Computed values

formula & symmetry & method & mean intraband plasma frequency [eV] & experimental value \\
\hline
AgBi3 & Imm2 & r2SCAN+rVV10, from the Fermi surface & 5.93 & - \\
KY$_2$CCl$_2$ & P6$_3$/mmc, #194 & r2SCAN, from the Fermi surface & 2.86 & - \\
Au$_2$Sn & P$\bar{3}$m1, #164 & r2SCAN+rVV10, from the Fermi surface & 8.70 & - \\
Ti$_6$CuAg$_2$ & I4/mmm, #139 & r2SCAN, from the Fermi surface & 2.92 & - \\
Ag$_3$Zn$_2$Ga & P$\bar{3}$m1, #164 & r2SCAN, from the Fermi surface & 8.10 & - \\
hexagonal Zn2PbN & P6_3/mmc, No. 194 & r2SCAN, from the Fermi surface & 5.68 & - \\
Ta4Be2C5 & P-3m1 & r2SCAN, from the Fermi surface & 4.68 & - \\
TaC & P6$_3$/mmc, #194 & r2SCAN, from the Fermi surface & 3.93 & TaC (Fm-3m): plasma energy 7.9 eV (fit to optical phase data) \\
LiGeS$_2$ & R$\bar{3}$m, #166 & r2SCAN+rVV10, from the Fermi surface & 3.94 & - \\
YReC$_2$ & P6$_3$/mmc, #194 & r2SCAN, from the Fermi surface & 2.63 & - \\
TiNiPd$_2$ & Cmcm, #63 & r2SCAN, from the Fermi surface & 2.14 & - \\
LiRhPdSb & P4/nmm, #129 & r2SCAN, from the Fermi surface & 5.34 & - \\
Te$_3$Se$_4$ & C2/c, #15 & r2SCAN+rVV10, from the Fermi surface & 2.54 & - \\
Sn$_4$Sb & I4$_1$/a, #88 & r2SCAN, from the Fermi surface & 3.47 & - \\
TiNiZn$_2$ & F$\bar{4}$3m, #216 & r2SCAN, from the Fermi surface & 2.89 & - \\
AcTa$_2$O$_6$ & P4/mmm, #123 & r2SCAN+rVV10, from the Fermi surface & 3.11 & - \\
K3BaNb4O12 & Im-3m & r2SCAN, from the Fermi surface & 2.87 & - \\
Mg$_2$Ti$_3$N$_5$ & R$\bar{3}$m, #166 & r2SCAN, from the Fermi surface & 2.92 & - \\
Cu$_3$Zn$_5$Al$_3$ & R3m, #160 & r2SCAN, from the Fermi surface & 5.68 & - \\
ordered Ga$_{0.2}$Al$_{0.8}$ & I4/mmm, #139 & r2SCAN, from the Fermi surface & 11.49 & - \\
ordered Zr$_{0.5}$Ti$_{0.5}$ & P$\bar{6}$m2, #187 & r2SCAN, from the Fermi surface & 3.77 & - \\
In$_3$SnN$_4$ & P$\bar{4}$3m, #215 & r2SCAN, from the Fermi surface & 3.43 & - \\
Hf2TlC & P63/mmc & r2SCAN, from the Fermi surface & 4.19 & - \\
YScPo$_2$ & P$\bar{3}$m1, #164 & r2SCAN, from the Fermi surface & 2.80 & - \\
IrAl$_4$ & C2/m, #12 & r2SCAN, from the Fermi surface & 3.75 & - \\
Ti$_3$SnN & Cmcm, #63 & r2SCAN, from the Fermi surface & 2.89 & - \\
Pb5Bi3 & Cmmm & r2SCAN+rVV10, from the Fermi surface & 6.85 & - \\
SrRhGeH & P4/mmm & r2SCAN, from the Fermi surface & 2.43 & - \\
Sc$_4$Se$_3$S$_2$ & C2/m, #12 & r2SCAN+rVV10, from the Fermi surface & 3.61 & - \\
SrNi$_2$P$_2$ & I4/mmm, #139 & r2SCAN, from the Fermi surface & 4.89 & - \\
Mg$_3$Rh$_3$In & R$\bar{3}$m, #166 & r2SCAN, from the Fermi surface & 4.18 & - \\
In$_2$GaC & P2$_1$/c, #14 & r2SCAN, from the Fermi surface & 5.28 & - \\